Simulation summary

Hf8C5 (R-3m), Zr substituting for Hf (3-fold site), 1 in 16; PET-OMAD-S (machine-learned potential); substitution energy E$_{sub}$ 0.0 eV
ordered AlP$_{0.75}$Sb$_{0.25}$ (R3m), germanium replacing aluminum (site 4 of 4), 1 in 16; DFT-r2SCAN; mean density of states in a window of roughly ±0.4 eV centred on E$_{F}$ 0.086 states/eV per atom
BaSrZrTiO$_{6}$ (Pmm2); MACE-MPA-0 (machine-learned potential) (remark: doubtful: the cell and its end members may not have kept one structure); mixing enthalpy with respect to P4mm Ba$_{2}$ZrTiO$_{6}$ and P4mm Sr$_{2}$ZrTiO$_{6}$ 3.953 meV per atom
HfNiSi$_{2}$ (hafnium nickel silicide) (Pmn2$_{1}$), (100)-oriented surface, 3.8 Å film; DFT-PBEsol; surface formation energy 1.7 J m-2
rock-salt AlAs (Fm-3m); GFN1-xTB (tight binding); volume 17 Å^3/atom [observed: AlAs (F-43m): volume = 22.67 Å³/atom (diffraction)]
YInN$_{2}$ (yttrium indium nitride) (R-3m), (11-20)-oriented surface, 5.2 Å film; DFT-PBE; surface formation energy 1.9 J m-2
NbCd3 (Pm-3m); DFT-r2SCAN; E$_{f}$ 0.1 eV atom⁻¹
AgInI$_{4}$ (silver indium iodide) (P2/m); MACE-MPA-0+D3(BJ) (machine-learned potential); volume 34 Å^3/atom
Al$_{2}$CO(11-20) (P-6m2), 5.2 Å film; DFT-PBEsol; surface formation energy 1.4 J m-2
Ta2AsP (P-6m2), (11-20) surface, 8.4 Å film; SevenNet-l3i5 (machine-learned potential); surface formation energy 1.9 J m-2
intermetallic ScHf$_{2}$Nb (Pmm2), sodium replacing hafnium (next to 6 Hf, 2 Nb and 4 Sc), 6.25% Na; DFT-PBE; mean density of states in a window of roughly ±0.4 eV centred on E$_{F}$ 1.028 states/eV per atom
rocksalt InP(110), 5.8 Å film; revPBE; mean density of states in a window of roughly ±0.2 eV centred on E$_{F}$ 0.767 states/eV per atom
Cd6Se3Te2S (Cm); vdW-DF-C09 (remark: doubtful: it includes the strain energy of another functional's geometry); mixing enthalpy with respect to R3m Cd$_{2}$SeTe and R3m Cd$_{2}$SeS -2.371 meV per atom
CoFe, (010) film, about 8 Å thick ({110} on the underlying cubic axes), with Mn for the outermost Fe; DFT-PBEsol; mean density of states in a window of roughly ±0.2 eV centred on E$_{F}$ 0.955 states/eV per atom; near-E$_{F}$ spin polarization -33.13 %; highest spin moment of any atom 3.095 μB
Sc2TiSiO7 (Cm), (010) surface, 8.8 Å film; MACE-MPA-0 (machine-learned potential); surface formation energy 1.3 J m-2
ordered Nb$_{0.5}$Ta$_{0.5}$C (P4/mmm); MACE-MPA-0 (machine-learned potential); volume 11 Å^3/atom
WVO4 (Cmmm), (010) surface, 13.7 Å film; DFT-PBE; work function 5.0 eV
NbReSi (niobium rhenium silicide) (P-62m), (10-10)-oriented surface, 11.9 Å film; DFT-r2SCAN; mean density of states in a window of roughly ±0.2 eV centred on E$_{F}$ 0.445 states/eV per atom
In2TeS (P3m1); PBE+D3(BJ); density ρ 5.287 g/cm^3; avg. NN distance r$_{NN}$ 2.700 Å; a-axis lattice constant 4.114 Å; c lattice constant 16.68 Å; average distance from Te to its 3 nearest neighbors 2.808 Å
CdSiO$_{3}$ (Cm); DFT-PBEsol; average distance from Si to its 6 nearest neighbors 1.955 Å
InGaS2 (R3m), sheet, 2 layers; SCAN; effective mass of electrons 0.22 mₑ
Al$_{6}$As$_{4}$SbP (C222); DFT-PBEsol (remark: doubtful); effective mass of electrons 0.23 mₑ
Zn3S2Se (R3), In substituting for Zn (site 2 of 4), 1 in 12; DFT-PBEsol; a-axis lattice constant 6.768 Å; c lattice constant 19.03 Å; average nearest-neighbor distance at the 4-coordinate dopant site 2.659 Å; per-atom volume change ΔV/V$_{0}$ 3.380 %
CuPt-ordered InP$_{0.5}$As$_{0.5}$(11-20) (R3m), 4.2 Å film; DFT-PBE (remark: doubtful: it includes the strain energy of another functional's geometry); surface formation energy 0.4 J m-2